{"formula": "MgZn3O4", "sg": "Cm", "xc": "WC", "calculated Eg [eV]": 1.30, "experiment": "MgZn3O4 (alloy, P63mc): band gap 3.83 eV (film, optical absorption)"}
{"formula": "rutile tin dioxide", "xc": "PBE", "average volume per atom [Å³/atom]": 12.6, "experiment": "volume 11.91 Å³/atom (diffraction)"}
{"formula": "HfTiS2Se2", "case": "isolated sheet, +2% biaxial strain in its plane", "xc": "PBE", "remark": "doubtful", "DOS within ~0.2 eV of EF [states/eV per atom]": 0.076}
{"formula": "NbSSe", "case": "sheet, -1% biaxial strain in its plane", "xc": "r2SCAN", "DOS within ~0.2 eV of EF [states/eV per atom]": 0.892}
{"formula": "Pb2HfZrO6", "sg": "P4/mmm, #123", "xc": "rSCAN", "remark": "doubtful", "effective mass of electrons [m0]": 0.29}
{"formula": "lead scandium niobate (Pb2ScNbO6)", "sg": "Amm2, #38", "xc": "PBE", "calculated Eg [eV]": 2.66, "experiment": "Pb2ScNbO6 (alloy, Pm-3m): band gap 3.2 eV (optical absorption edge)"}
{"formula": "HfSn", "sg": "R-3m, #166", "xc": "LDA", "remark": "doubtful: it includes the strain energy of another functional's geometry", "relative energy vs. the P213 polymorph [meV atom⁻¹]": 114.6}
{"formula": "La2Sb", "sg": "I4/mmm, #139", "case": "-0.8% biaxial strain in the (001) plane", "xc": "PET-OMAD-S (machine-learned potential)", "strain-induced change in total energy [meV atom⁻¹]": 0.945, "average in-plane stress (tensile positive) [GPa]": -0.595}
{"formula": "Pb2AlNbO6", "sg": "P4/mmm, #123", "xc": "r2SCAN", "E_f [eV/atom]": -2.34}
{"formula": "ZrNbW2N4", "sg": "Pmm2, #25", "case": "-1.5% biaxial strain in the (001) plane", "xc": "r2SCAN", "average volume per atom [Å³/atom]": 10.5}
{"formula": "Ge2STe", "sg": "Pm, #6", "case": "-1.6% biaxial strain in the (100) plane", "xc": "PBE", "remark": "doubtful", "strain-induced change in total energy [meV atom⁻¹]": 3.007}
{"formula": "GaBN2", "sg": "P-4m2, #115", "xc": "r2SCAN", "average volume per atom [Å³/atom]": 8.4}
{"formula": "InAgBr2", "sg": "R3m, #160", "xc": "PBEsol", "average volume per atom [Å³/atom]": 35.3}
{"formula": "MnFe2Co2", "sg": "Fmmm, #69", "case": "-3% biaxial strain in the (001) plane", "xc": "r2SCAN", "magnetization M [μ_B/atom]": 2.08}
{"formula": "Co", "sg": "Fm-3m", "xc": "LDA", "average volume per atom [Å³/atom]": 10.0, "experiment": "volume 11.17 Å³/atom (diffraction)"}
{"formula": "KF", "sg": "Fm-3m", "case": "+0.8% biaxial strain in the (001) plane", "xc": "r2SCAN", "calculated minimum direct band gap [eV]": 6.830, "experiment": "unstrained KF (rocksalt, Fm-3m): band gap 10.7 eV"}
{"formula": "Na5AlSe2S2", "sg": "P21", "xc": "PET-OMat-S (machine-learned potential)", "modulus of rigidity (Hill average) [GPa]": 7.26, "modulus of elasticity (Hill average) [GPa]": 19.59}
{"formula": "Ta2MoGeSi5", "sg": "Cm, #8", "xc": "r2SCAN", "remark": "doubtful: it includes the strain energy of another functional's geometry", "E_f [eV/atom]": -0.34}
{"formula": "La2CoIn5Ga5", "sg": "I-4m2, #119", "case": "-1% biaxial strain in the (100) plane", "xc": "r2SCAN", "DOS within ~0.4 eV of EF [states/eV per atom]": 0.298, "strain-induced change in total energy [meV atom⁻¹]": 1.203, "average in-plane stress (tensile positive) [GPa]": -0.967}
{"formula": "Sr2TiBiO6", "sg": "P4/mmm, #123", "case": "on the lattice of Sr2TiTaO6", "xc": "PBE", "mean nearest-neighbour (NN) spacing [Å]": 2.104, "average of the 6 shortest interatomic distances from the Bi site [Å]": 2.052}
{"formula": "zinc-blende indium arsenide", "sg": "F-43m, #216", "case": "-0.75% uniaxial strain along [111]", "xc": "PBE", "strain-induced change in total energy [meV atom⁻¹]": 0.376, "uniaxial stress σ (positive in tension) [GPa]": -0.565}
{"formula": "copper(I) iodide (CuI)", "sg": "P-3m1, #164", "xc": "PET-OMat-S (machine-learned potential)", "remark": "doubtful: it includes the strain energy of another functional's geometry", "E_f [eV/atom]": -0.24, "experiment": "CuI (F-43m): formation enthalpy -67.8 kJ/mol, or -0.351 eV/atom (298.15 K)"}
{"formula": "Mn3Pt", "sg": "P63/mmc, #194", "case": "+4.5% uniaxial strain along [1-100], other dimensions held", "xc": "revPBE", "remark": "doubtful: it includes the strain energy of another functional's geometry", "strain-induced change in total energy [meV atom⁻¹]": -30.95}
{"formula": "MoSeTe", "sg": "P-6m2", "case": "-1.2% biaxial strain in the (0001) plane", "xc": "rev-vdW-DF2", "(0001) out-of-plane strain [%]": 0.594}